DFT results

Crystal; Space group; Case; experiment; Theory; Remark; Result
VAl; Cmmm; -; -; HISS; -; calculated band gap 0.0 eV
ordered Rb0.5K0.5F; R-3m; -; -; PBEsol; -; static relative permittivity 7
CaRu2Zn2B; P4/mmm; -; -; HISS; -; atomic volume 16 Å3/atom
cubic perovskite CsCdCl3; -; biaxially strained by +4.5% in the (001) plane; unstrained CsCdCl3 (Pm-3m): volume = 28.12 Å³/atom (diffraction); PBEsol; -; atomic volume 30 Å3/atom
MgPtAgIn; F-43m; -; -; PET-OMAD-S (machine-learned potential); -; ΔEf -0.4 eV per atom
MnRhPtZn; F-43m; -; -; AM05; doubtful: it includes the strain energy of another functional's geometry; ΔEf -0.3 eV per atom
Ta4Cu3AgAl4; P2/m; -; -; r2SCAN; -; "calculated density 10.57 g/cm3; mean nearest-neighbor separation 2.597 Å; a-axis lattice constant 4.976 Å; b 5.098 Å; c 7.002 Å; angle β between the conventional lattice vectors a and c 90.40 °"
Ga2B2AsPSb2; C2; -; -; revTPSS; doubtful: it includes the strain energy of another functional's geometry; enthalpy of mixing ΔH_mix from the I212121 end members GaBPSb and GaBAsSb -3.574 meV atom⁻¹
RbAuC2; P4/mmm; -; -; PET-OMat-S (machine-learned potential); -; atomic volume 28 Å3/atom
MgCdGa4O8; F-43m; -; -; r2SCAN; doubtful; harmonic average of the effective mass of holes over crystal directions 1.133 m0
KAlH2; Cmcm; -; -; LDA; -; calculated band gap 1.2 eV
MgIr3; Imm2; 12 GPa; -; PET-OMat-S (machine-learned potential); -; atomic volume 14 Å3/atom